NiCN2 in Cmcm by r2SCAN → E_form 0.0 eV atom⁻¹
GaTi₂ in I4/mmm by N12 → E_form -0.4 eV atom⁻¹ [experiment: GaTi2 (P63/mmc): formation enthalpy -117 kJ/mol, or -0.4042 eV/atom (powder, 298 K, direct synthesis calorimetry)]
SnCd₂GeN₄ in I4̄ by r2SCAN → E_form 0.0 eV atom⁻¹
Pt₃PdIr₄ in I4/mmm by r2SCAN → E_form 0.1 eV atom⁻¹
Ga₂Tl₂STe₃ in P3m1 by PET-OMAD-S (machine-learned potential) (remark: doubtful: it includes the strain energy of another functional's geometry) → E_form -0.2 eV atom⁻¹
Zr₂HfS₆ in C2/m by HSE06+D3(BJ) → E_form -1.9 eV atom⁻¹
BaGeN₂ in P4/nmm by r²SCAN+rVV10 → E_form -0.5 eV atom⁻¹
Pb2SSe2Te in P3m1 by r²SCAN+rVV10 → E_form -0.2 eV atom⁻¹
ZnMgSeTe in Cc by r²SCAN+D3(BJ)+SOC → E_form -0.9 eV atom⁻¹
ZrSi3Ge4 in R3m by PET-OMAD-S (machine-learned potential) → E_form 0.1 eV atom⁻¹
TaAs₂ (tantalum diarsenide) in P6₂22 by LDA → E_form -0.2 eV atom⁻¹
SnZnPb₂Te₄ in P4mm by PET-OMat-S (machine-learned potential) → E_form -0.3 eV atom⁻¹